Simulation summary

Crystal; Space group; System; Functional; Remark; Result; observed
tetragonal LaCuOTe (lanthanum copper oxytelluride); P4/nmm, tetragonal; -; PBE0; -; "unit-cell edge length a 4.175 angstrom; lattice constant c 9.423 angstrom"; a = 4.181, c = 9.342 Å (Rietveld refinement of powder diffraction)
KAl3(SO4)2(OH)6; R-3m; -; HSEsol; -; calculated bandgap 7.8 eV; -
tetragonal EuVO4 (europium orthovanadate); I4_1/amd, tetragonal; -; PBE+D3; -; "unit-cell edge length a 7.273 angstrom; lattice constant c 6.386 angstrom"; a = 7.19, c = 6.33 Å (ZrSiO4 type)
CdI2-type GeI2; P-3m1; -; r²SCAN+rVV10; -; calculated minimum direct band gap 2.21 eV; band gap 2.59 eV (optical measurement)
Li3N; P6/mmm; -; SCAN; -; average volume per atom 11 Å³/atom; volume 11.36 Å³/atom (diffraction)
orthorhombic perovskite sodium manganese trifluoride; -; -; r²SCAN+D4; -; calculated minimum direct band gap 3.27 eV; -
rock-salt BaSe; Fm-3m; -; r²SCAN+rVV10; -; "highest Γ-point phonon frequency including LO-TO splitting 175 cm-1; wavenumber of the LO mode at the zone centre 175 cm-1"; zone-centre LO phonon 156 cm⁻¹
orthorhombic AgCs2F4; Cmce, orthorhombic; -; PBE; -; "unit-cell edge length a 14.439 angstrom; lattice constant b 6.634 angstrom; lattice constant c 6.634 angstrom"; -
tetragonal AuHf; P4/nmm, tetragonal; -; r²SCAN+rVV10; -; cohesive energy (Ec) 5.84 eV/atom; -
ZB indium arsenide; -; after r2SCAN+rVV10 structural relaxation; HSE06; on the structure from r²SCAN+rVV10; optical permittivity ε_opt 11.9; electronic permittivity 12.3 (table mostly at 300 K)
Rb; Im-3m; -; RPBE; -; average volume per atom 101 Å³/atom; volume 88.70 Å³/atom (90 K, diffraction)
orthorhombic CdGdCsSe3; Cmcm, orthorhombic; -; HSE06+D3; -; calculated bandgap 3.1 eV; band gap 2.54 eV (single crystal, (001) face)
body-centered orthorhombic beryllium hydride; -; -; r²SCAN+rVV10; -; "stiffness matrix element C33 96.6 GPa; stiffness matrix element C44 33.9 GPa; stiffness matrix element C66 26.2 GPa"; -
half-Heusler NiTiSb; -; -; HSE06; -; average volume per atom 17 Å³/atom; volume 16.87 Å³/atom (diffraction)
hexagonal Mn5Si3; P63/mcm; -; r²SCAN+D4; -; net spin moment 1.7 μB per atom; -
tetragonal CuInTe2 (copper indium telluride); I-42d, tetragonal; -; r2SCAN; -; formation energy -0.4 eV/atom; formation enthalpy -107.1 kJ/mol
tetragonal MoNa3O4Cl; P4/nmm, tetragonal; -; HSEsol; -; calculated minimum direct band gap 6.10 eV; -
C15 HfV2; Fd-3m; -; LDA; -; "modulus of elasticity in shear (isotropic) 9.40 GPa; polycrystalline Young's modulus E 27.7 GPa; effective isotropic Poisson ratio 0.473; stiffness matrix element C11 187 GPa; stiffness matrix element C12 159 GPa; stiffness matrix element C13 159 GPa"; Poisson's ratio 0.37 (300 K, ultrasonic), C11 128 GPa (Laves C15, 200 K), C12 102 GPa (Laves C15, 200 K)
rhombohedral Ag5IO6 (silver orthoperiodate); R-3c, rhombohedral; -; HSE06+D3; -; average volume per atom 13 Å³/atom; volume 13.63 Å³/atom (diffraction)
triclinic Ta2Tl4S11; P-1, triclinic; -; HSEsol; -; calculated bandgap 2.1 eV; -
TlTiO(PO4); Pna21; -; RPBE; -; low-frequency dielectric constant 25; -
galena (PbS); Fm-3m; -; vdW-DF2; -; average volume per atom 29 Å³/atom; volume 25.86 Å³/atom (120 K, diffraction)
L12 Pt3Lu; Pm-3m, cubic; -; RPBE; -; unit-cell edge length a 4.115 angstrom; a = 4.027 Å (X-ray powder diffraction)
sillenite bismuth silicon oxide; -; -; revPBE+D3; -; unit-cell edge length a 10.103 angstrom; a = 10.103 Å (single crystal)